Computed values

Experiment gives FeGa3 (P42/mnm) a volume of 16.12 Å³/atom (diffraction). r2SCAN+rVV10 gives FeGa₃ (iron trigallide) (P4₂/mnm) an average volume per atom of 15.4 Å³ per atom. DFT (LDA) predicts that TlNiS (P21/c) has an average volume per atom of 19.1 Å³ per atom. DFT-r2SCAN gives the (061) surface plane of Be₃Ta₂ (Cmcm) a surface energy γ of 3.14 J m⁻². DFT-r2SCAN predicts that the (0001) surface plane of NbInO₃ (R-3) has a surface energy γ of 0.04 J m⁻². DFT-r2SCAN gives RaF₂ (radium fluoride) (Fm-3m) a formation enthalpy of -4.07 eV atom⁻¹. the study of adsorption in HSE06+D4 (starting from r2SCAN's structures) gives the (0001) surface plane of Al₂Rh₃Nb (P-3m1) (remark: at this coverage) a H adsorption energy (HSE06+D4) of -0.14 eV and a HSE06-D4 adsorption energy of H relative to that of S of 1.29 eV. DFT-r2SCAN gives a neutral O vacancy in Zr3GeO8 (P-43m) (O-rich) an energy of formation of 4.58 eV. the study of a defect (r2SCAN, against HSE06's band edges) predicts that the point defect Oᵢ in In₂MgN₂ (R-3m) has a mid-gap defect formation energy in the most favourable chemical-potential limit of 3.21 eV and an interstitial formation energy at mid-gap (elemental reference) of -1.33 eV. DFT-HSE06 gives Zn₂MgSe₃ (Cc) a calculated electronic band gap of 2.79 eV. As measured, Zn2SnO4 (spinel, Fd-3m) has a density of 6.393 g/cm³ (X-ray density). r2SCAN+rVV10 predicts that Zn2SnO4 (P4122) has a crystallographic density Dx of 6.46 g/cm³, an energy relative to competing phases of 2 meV/atom and an atomisation energy per atom of 4.36 eV atom⁻¹. DFT-r2SCAN gives the (110) surface of Ca3MoO6 (P21/c) a surface energy γ of 1.09 J m⁻². DFT-r2SCAN gives Zr₂₃PtN₁₂ (Pmm2) an average volume per atom of 16.0 Å³ per atom. DFT-r2SCAN gives InMg₂SbN₄ (Pmn2₁) (remark: no self-trapped carrier was found) a stabilization energy due to electron self-trapping of 0.00 eV and a self-trapping energy EST of an electron polaron on a metal or metalloid atom of 0.00 eV. DFT-HSE06 predicts that Rb₂SnO₃ (rubidium stannate) (Cmcm) has a calculated electronic band gap of 3.94 eV. DFT (LDA) gives BaNi12B6 (R-3m) a bulk elastic modulus of 199 GPa. DFT-r2SCAN gives the (40-1) surface plane of Nb₄PdCo₂S₁₂ (C2/m) (spin-unpolarized) a workfunction of 5.96 eV.